Calculated properties

Rb2S4SeTe (P1) by WC (remark: doubtful) => harmonic mean of the directional hole effective masses 1.267 m_0
lithium tetraselenophosphate (Li3PSe4) (I-42m) by M06-SX => calculated band gap E_g 3.29 eV
molybdenum phosphide (MoP) (I41md), (110) facet, 7.9 Å thick film by DFT (PBEsol) => γ_surf 2.21 J m-2
Pd2Ti3(110) surface (P4/mmm), 4.0 Å thick film by DFT (r2SCAN) => density of states within about 0.2 eV of the Fermi energy 1.062 states/eV per atom, spin polarization ratio near the Fermi energy 32.49 %, highest spin magnetic moment among all atomic sites 1.049 Bohr magnetons
AsMg2P3Si2 (C2), point defect Sb_As, 1 of 8 replaced by DFT (PBEsol) => substitutional energy 0.78 eV
Hf3Se10Ta2 (C2/m), 2D sheet, 1-layer slab by r2SCAN+D3(BJ) => mean nearest-neighbour (NN) spacing 2.625 angstrom, separation of the outermost nuclei along the surface normal 3.311 angstrom, cell length a 3.645 angstrom, b 31.61 angstrom
Pd4W, (001)-oriented slab, thickness ≈ 8 Å, Ag substituted for the outermost Pd by DFT (PBEsol) => density of states within about 0.2 eV of the Fermi energy 1.049 states/eV per atom
CoGeZr(010) surface (Pnma), 7.8 Å thick film by HSEsol (remark: doubtful: it includes the strain energy of another functional's geometry) => γ_surf 2.56 J m-2
CrMoAs2 (Pmc21) by hybrid DFT (HSE06) => calculated band gap E_g 0.00 eV
La6NbO12(11-20) surface (R-3), 10.2 Å thick film by r2SCAN+D3(BJ)-ATM => density of states within about 0.2 eV of the Fermi energy 0.841 states/eV per atom
O4PbW (P213), point defect Te_W, 1 of 4 replaced by hybrid DFT (HSE06) => calculated width of the largest electronic gap close to E_F 4.038 eV, calculated gap between the highest occupied and lowest unoccupied levels 4.038 eV; vs experiment: undoped O4PbW (I41/a): band gap 4.7 eV (thermoluminescence and photocurrent)
La4InTe3 (I4/mmm), neutral Te vacancy (site 1 of 2), 32-atom cell, from the pure elements by DFT (r2SCAN) => E_f 4.68 eV
BiPd12Zn3 (P4/mmm), point defect Cu_Zn (site 2 of 2), 1 of 6 replaced by N12 => density of states within about 0.4 eV of the Fermi energy 0.785 states/eV per atom
chalcopyrite copper aluminum disulfide, point defect Pd_Al, 1 of 8 replaced by optB88-vdW (remark: doubtful: the moment doesn't fit the electron count, so bands are partly filled on this k-mesh) => calculated width of the largest electronic gap close to E_F 1.708 eV, calculated gap between the highest occupied and lowest unoccupied levels 0.000 eV; vs experiment: undoped CuAlS2 (chalcopyrite, I-42d): band gap 3.5 eV (298 K)
Ga5YZn (P4/mmm), neutral point defect Va_Zn, relative to the pure elements, supercell of 28 atoms by DFT (PBEsol) => E_f -0.02 eV
GaInNa2Se4(100) surface (I-4), 16.8 Å thick film by DFT (r2SCAN) => calculated lowest direct band-gap energy E_dir 1.774 eV
ε-Fe3Ge by TASK => density of states within about 0.4 eV of the Fermi energy 0.516 states/eV per atom, spin polarization ratio near the Fermi energy -34.28 %, highest spin magnetic moment among all atomic sites 2.651 Bohr magnetons; vs experiment: ordered moment 2 μB (hexagonal kagome, Mn3Sn type, for Fe)
Mn2Al5Cd7 (C2) by DFT (r2SCAN) => density of states within about 0.4 eV of the Fermi energy 0.426 states/eV per atom, spin polarization ratio near the Fermi energy -20.07 %, highest spin magnetic moment among all atomic sites 3.449 Bohr magnetons
InOSc(11-20) surface (R-3m), 10.3 Å thick film by r2SCAN+D3(BJ) => density of states within about 0.2 eV of the Fermi energy 0.299 states/eV per atom
Rh2CoSe6, (100) film, about 9 Å thick (on the ordered crystal's own axes) by DFT-LDA (remark: doubtful: the average over energy may be far from the value at the Fermi level itself, and can even change the other way) => density of states within about 0.2 eV of the Fermi energy 0.661 states/eV per atom
Al2Mo5Rh (P-4m2) by DFT (r2SCAN) => calculated band gap E_g 0.00 eV
Rb2CdNiF6 (Fm-3m) by PBEsol+U (remark: not the ground state) => highest spin magnetic moment among all atomic sites 1.780 Bohr magnetons
Ag3Ca4Rh (R-3m) by PET-OMAD-S (machine-learned potential) => arithmetic mean of the Voigt and Reuss shear moduli 20.98 GPa, Young's modulus (Voigt–Reuss–Hill average) 55.01 GPa, C11 78.73 GPa, C12 35.75 GPa, C13 30.21 GPa, C33 86.29 GPa
normal spinel nickel aluminate, point defect As_Al, 25% As doping by PBEsol+DMFT => largest persistent d-electron local moment in the paramagnet 1.916 Bohr magnetons, largest equal-time local magnetic moment of any d shell 1.939 Bohr magnetons